DFT results

formula & symmetry & case & functional & result & measured \\
\hline
potassium tantalate & Pm3̄m, #221 & temperature: 300 & DFT-r2SCAN & lattice thermal conductivity in its best direction at 300 K by the Boltzmann equation in r2SCAN 9.56 W/(m K); mean lattice thermal conductivity with one isotope of each element at 300 K by the Boltzmann equation in r2SCAN 9.61 W/(m K); share of the heat-carrying phonons' scattering that is by four-phonon collisions at 300 K by the Boltzmann equation in r2SCAN 26.0 %; free path beyond which half of the heat is carried at 300 K by the Boltzmann equation in r2SCAN 5.7 nm; lattice thermal conductivity along a at 300 K by the Boltzmann equation in r2SCAN 9.56 W/(m K); lattice thermal conductivity along b at 300 K by the Boltzmann equation in r2SCAN 9.56 W/(m K) & thermal conductivity 13.1 W/(m K) (300 K) \\
Li2GeSe3 & Cmc21 & - & r2SCAN+rVV10 & shear modulus 11 GPa; Young's modulus 31 GPa & - \\
VBO₄ & I4̄, #82 & - & DFT-r2SCAN & bulk modulus 20 GPa & - \\
HfZr₂Pd & Cmcm, #63 & - & DFT-PBEsol & lowest plasma frequency of any direction 2.36 eV; highest plasma frequency of any direction 2.70 eV; root-mean-square Fermi velocity 2.27 10⁵ m/s; resistivity times mean free path 19.1 10⁻¹⁶ Ω m²; resistivity times mean free path, along the best axis 17.1 10⁻¹⁶ Ω m²; resistivity times mean free path, along the worst axis 21.7 10⁻¹⁶ Ω m² & - \\